formula & symmetry & functional & shear modulus [GPa] & Young's modulus E [GPa] & measured \\
\hline
Dy2ZrS4 & Cmmm & PBEsol & 46 & 116 & - \\
ThTiO4 & P21/c & r2SCAN & 65 & 171 & - \\
rock-salt lead telluride & - & r2SCAN+rVV10 & 28 & 69 & shear modulus 22.6 GPa, Young's modulus 56.9 GPa \\
Na3BiO4 & P2/c & r2SCAN & 45 & 111 & - \\
SiO2 & P21/c & r2SCAN+rVV10 & 34.5 & 74.8 & SiO2 (amorphous, fused quartz): shear modulus 31.2 GPa (298 K); SiO2 (amorphous, vitreous silica): Young's modulus 72 GPa \\
NaAlSiO4 & I-4 & r2SCAN & 36 & 90.4 & NaAlSiO4 (nepheline, P63): shear modulus 28.2 GPa (natural mineral, Southeast Tuva), Young's modulus 70.1 GPa (natural mineral, Southeast Tuva) \\
NaHoTiO4 & P-421m & r2SCAN & 54 & 140 & - \\
Y2BiIn3O9 & P63cm & r2SCAN & 59 & 157 & - \\
Rb2HfSe3 & C2/c & r2SCAN+rVV10 & 9.8 & 25.9 & - \\
A-type holmium oxide & - & r2SCAN & 55 & 148 & Ho2O3 (Ia-3): shear modulus 65.5 GPa (extrapolated to zero porosity, at room temperature, by sonic resonance, on a polycrystal), Young's modulus 169.4 GPa (polycrystal, sonic resonance) \\
Ra2ZnN2 & I4/mmm & r2SCAN+rVV10 & 22 & 59 & - \\
Na2InReO6 & P21/c & r2SCAN & 70 & 175 & - \\
yttrium oxide & Pbcn & r2SCAN & 72 & 187 & Y2O3 (Ia-3): Young's modulus 180 GPa (ceramic, 298 K); Y2O3 (cubic, Ia-3): shear modulus 65.5 GPa (polycrystal, 298 K, resonance) \\
α-BaZr(PO4)2 & C2/m & r2SCAN & 36 & 90 & - \\
CaAu2O4 & I41/a & r2SCAN & 53 & 138 & - \\
ordered Na0.5Li1.5ZnCl4 & P1 & r2SCAN+rVV10 & 5.2 & 14 & - \\